Q: What does r2SCAN give for Al6BaSr [Pmm2, No. 25]?
A: The atomic volume is 25.1 Å^3/atom.

Task: estimate the HSE06 result for barium zinc oxysulfide [Cmcm, No. 63].
Answer: calculated bandgap energy 3.41 eV
When BaZnOS (Cmcm) is measured, the band gap is 3.9 eV (powder, diffuse reflectance).

Q: What does r2SCAN give for the BMgPd3(111) surface [Pm-3m, No. 221]?
A: The surface energy σ is 1.39 J/m2.

Q: What does r2SCAN give for Al2GdLuO6 [Pmn2_1, No. 31]?
A: The density ρ is 7.88 g/cm3, the energy relative to the most stable decomposition products is 11 meV/atom and the atomization energy per atom is 6.85 eV atom⁻¹.

Q: What does r2SCAN give for MgRhAs [Pnma]?
A: The density ρ is 6.88 g/cm3, the energy relative to the most stable decomposition products is 71 meV/atom, the atomization energy per atom is 3.98 eV atom⁻¹ and the total DOS at the Fermi energy is 0.44 per eV per atom.

Q: What does RPBE give for the DyRhSn(11-21) surface [P-62m, No. 189]?
A: The DFT (RPBE) adsorption energy for C* is 2.59 eV.

Q: What does PBE give for Au2ThZn2 [I4/mmm, No. 139]?
A: The formation enthalpy is -0.47 eV atom⁻¹.

Q: What does r2SCAN give for the Al2Pt5Zr(001) surface [P4/mmm, No. 123]?
A: The surface energy σ is 1.65 J/m2.

Task: estimate the r2SCAN result for BBa2Br2Pt2 [I4/mmm, No. 139].
Answer: atomic volume 26.1 Å^3/atom

Task: estimate the PBE result for the (110) surface of MgPt6Ag [Fm-3m].
Answer: workfunction 4.91 eV

Q: What does optB86b-vdW give for the bismuth(III) bromide(111) surface [C2/m, No. 12]?
A: The surface energy σ is 0.23 J/m2.

Task: estimate the r2SCAN result for the As2Ni3S2(0001) surface [P-3m1, No. 164] (without spin polarization).
Answer: surface energy σ 0.09 J/m2

Q: What does HSE06 give for caesium antimony chloride [R3m, No. 160]?
A: The calculated direct gap E_g^dir is 3.93 eV.
Experimentally, Cs3Sb2Cl9 (orthorhombic beta phase, Pnma) has an optical gap of 2.86 eV (UV-vis absorption).

Task: estimate the r²SCAN+rVV10 result for CsKS3 [Cmc2_1, No. 36].
Answer: atomic volume 29.7 Å^3/atom

Q: What does r²SCAN+rVV10 give for AsB2Mo4V [I4/mcm, No. 140]?
A: The density ρ is 8.89 g/cm3, the energy relative to the most stable decomposition products is 13 meV/atom, the atomization energy per atom is 6.05 eV atom⁻¹ and the total DOS at the Fermi energy is 0.51 per eV per atom.

Q: What does r²SCAN+rVV10 give for LuInI4 [C2/m]?
A: The calculated bandgap energy is 1.57 eV.

Task: estimate the r²SCAN+rVV10 result for InLiO4Si olivine.
Answer: highest hole effective mass in any crystal direction 29.79 m_0, energy separation between the highest and second-highest valence bands at the VBM k-point 0.00 eV, smallest vertical gap to the next band up among states near the conduction band edge 1.50 eV, closest approach in energy of the top valence band to the next lower band around the VBM 0.00 eV, splitting between the spin-up and spin-down conduction band minima 0.00 eV and abs(E_v↑ − E_v↓) 0.00 eV

Q: What does HSE (25% exact exchange in Si, 33% in Ge) give for silicon containing 10^19.4 gallium atoms per cm³, grown in a 10^−1.5 bar hydrogen atmosphere at 1200 °C and then heat-treated at 650 °C?
A: The acceptor ionization energy is 0.0513 eV.

Task: estimate the r²SCAN+rVV10 result for CCuYb [C2/m, No. 12].
Answer: formation enthalpy -0.22 eV atom⁻¹

Task: estimate the r2SCAN result for the Rh3ScSr2(001) surface [Immm, No. 71].
Answer: surface energy σ 0.37 J/m2

Task: estimate the DFT code (PBEsol) result for GaN: the GaN(10−10) surface with 4 Mg added and 3 Ga removed, structure 1b8fa8.
Answer: energy relative to the initial configuration 1.04 eV

Q: What does PBE give for Y2MgGa2 [P4/mbm]?
A: The magnetic moment per atom is 0.00 μB per atom.

Task: estimate the r2SCAN result for Dy2NiCu2Ge5 [P4mm].
Answer: atomic volume 17.3 Å^3/atom

Task: estimate the r2SCAN result for NiO2 [P42/mnm].
Answer: formation enthalpy -0.76 eV atom⁻¹

Q: What does r²SCAN+rVV10 give for Ca11Te9Br4 [C2/m]?
A: The magnetic moment per atom is 0.00 μB per atom.

Task: estimate the r2SCAN result for CoFeLaP2 [I-4m2, No. 119].
Answer: atomic volume 15.8 Å^3/atom

Task: estimate the HSE (33% exact exchange) defect energies in mass action result for lithium-doped SnS with a dopant concentration of 10^18.32 cm⁻³, annealed at 250 °C after growth at 350 °C, an anion share of 1 and a hydrogen partial pressure of 10^−2 bar (remark: hydrogen from H2 or its compound with the anion, whichever gives it the lower chemical potential; an upper limit).
Answer: compensating charge density (log10 of the value in cm⁻³) 12

Task: estimate the HSE06 defect energies with mass action result for Nb-doped (10^20.68 cm⁻³) WSe2 alloyed with 30% WS2 and grown at 950 °C with an anion share of 0.7.
Answer: log10 of the hole concentration in cm⁻³ 20.68, base-10 logarithm of the equilibrium solubility in cm⁻³ 20.80 and dopant chemical potential relative to saturation -0.0772 eV

Task: estimate the r2SCAN result for GdLiOSe [P4/nmm, No. 129].
Answer: calculated direct gap E_g^dir 3.17 eV

Q: What does r2SCAN give for the AcPt2Si2(001) surface [P4/nmm, No. 129]?
A: The surface energy σ is 1.25 J/m2.

Task: estimate the VASP (mBJ) result for GaIn3As4 strained by −2%.
Answer: bimolecular radiative recombination coefficient B 0.467 10⁻¹⁰ cm³/s, log₁₀ of the direct h-h-e Auger–Meitner coefficient C_p -27.77 cm⁶/s and lowest indirect valley (X or L) energy above the direct valley 0.497 eV

Task: estimate the HSE06 result for cuprite (dicopper oxide).
Answer: calculated bandgap energy 2.06 eV
When it is measured, the band gap is 2.17 eV (cuprite, single crystal, 1.2 K, optical absorption).